First-principles data

crystal  symmetry  system  theory  result  observed
La2Al4Si4ON  P4/mmm  -  PBEsol  enthalpy of formation -0.55 eV/atom  -
O2 Si1  Cc  +0.75% biaxial strain in the (001) plane  HSE06  calculated minimum direct energy gap 7.386 eV  unstrained O2 Si1 (P42/mnm): optical gap = 8.75 eV (single crystal, 290 K, optical absorption threshold)